Hg5O4Br2 [Ibam], Al substituting for Hg (site 1 of 3), 1 in 20 by r²SCAN+D4 → substitution energy E$_{sub}$ -5.58 eV
BaCuSn$_{2}$ intermetallic [Cmcm], (001)-oriented surface, thickness t = 6.9 Å by LDA → D(E) averaged from about 0.2 eV below to about 0.2 eV above E$_{F}$ 0.816 states/eV per atom
sodium cadmium phosphide (NaCd$_{4}$P$_{3}$) [R$\bar{3}$m] by HSE06 → calculated bandgap energy 0.65 eV [lab value: NaCd4P3 (R-3m): band gap 1.0 eV (nanostructure, diffuse reflectance)]
Ti$_{4}$In intermetallic [Immm], (010)-oriented surface, thickness t = 3.9 Å by PBEsol → D(E) averaged from about 0.2 eV below to about 0.2 eV above E$_{F}$ 1.385 states/eV per atom
Ti4C3S [P63/mmc] by GFN1-xTB (tight binding) → elastic tensor component C$_{44}$ 95.56 GPa, ν (Hill average) 0.287
Ti$_{2}$ZrHfC$_{2}$N$_{2}$ [C2/m] by HISS → D(E) averaged from about 0.4 eV below to about 0.4 eV above E$_{F}$ 0.247 states/eV per atom
barium gallium tin arsenide (Ba$_{2}$GaSnAs) [P$\bar{1}$], neutral Ba monovacancy (10-fold site), calculated in a cell of 30 atoms by HSE06 (remark: doubtful: a label or description may not fit the structure that was computed) → calculated occupied-unoccupied gap 0.000 eV
Au$_{3}$CuIn$_{2}$Sn$_{6}$ intermetallic [P$\bar{3}$m1] by PBEsol → D(E) averaged from about 0.4 eV below to about 0.4 eV above E$_{F}$ 0.410 states/eV per atom